CrVO4-type titanium(III) orthophosphate in Cmcm, #63 / DFT (r2SCAN) / max. atomic moment 0.66 Bohr magnetons / saturation magnetisation μ_0M_s 0.00 T / energy of the lowest non-ferromagnetic order relative to the ferromagnetic state -38 meV per magnetic atom
trigonal ULi₂Cl₆ in P3̄1m, #162 / DFT (r2SCAN) (remark: the magnetic order is undecided) / max. atomic moment 1.89 Bohr magnetons / saturation magnetisation μ_0M_s 0.11 T / energy of the lowest non-ferromagnetic order relative to the ferromagnetic state 0.0 meV per magnetic atom
tetragonal plutonium antimonide (PuSb) in P4/mmm, #123 / DFT (r2SCAN) (remark: the magnetic order is undecided) / max. atomic moment 5.42 Bohr magnetons / saturation magnetisation μ_0M_s 0.00 T / absolute spin polarisation at the Fermi level 0.00 %; vs measured: PuSb (Fm-3m): ordered moment = 0.75 μB (for Pu, at a low temperature, by neutron diffraction, on a single crystal), net moment = 0.335 μB/atom (by magnetisation measurements)
monoclinic RuBa₂TlO₆ in C2/m, #12 / DFT (r2SCAN) / max. atomic moment 1.58 Bohr magnetons / saturation magnetisation μ_0M_s 0.00 T / energy of the lowest non-ferromagnetic order relative to the ferromagnetic state -9 meV per magnetic atom
orthorhombic TcCe₂ in Pnma, #62 / DFT (r2SCAN) (remark: the magnetic order is undecided) / max. atomic moment 0.63 Bohr magnetons / saturation magnetisation μ_0M_s 0.16 T / absolute spin polarisation at the Fermi level 76 % / energy of the lowest non-ferromagnetic order relative to the ferromagnetic state 3 meV per magnetic atom
tetragonal Ga₄Rh₅Fe in P4/mmm, #123 / DFT (r2SCAN) / max. atomic moment 3.40 Bohr magnetons / saturation magnetisation μ_0M_s 0.00 T / absolute spin polarisation at the Fermi level 0.00 % / energy of the lowest non-ferromagnetic order relative to the ferromagnetic state -6 meV per magnetic atom
monoclinic V₃GaO₈ in Cm, #8 / r2SCAN+rVV10 (remark: the magnetic order is undecided) / max. atomic moment 0.70 Bohr magnetons / saturation magnetisation μ_0M_s 0.17 T / energy of the lowest non-ferromagnetic order relative to the ferromagnetic state 1 meV per magnetic atom
triclinic In₃Ce₂Ge₃ in P1, #1 / DFT (r2SCAN) (remark: the magnetic order is undecided) / max. atomic moment 1.06 Bohr magnetons / saturation magnetisation μ_0M_s 0.00 T / absolute spin polarisation at the Fermi level 0.00 %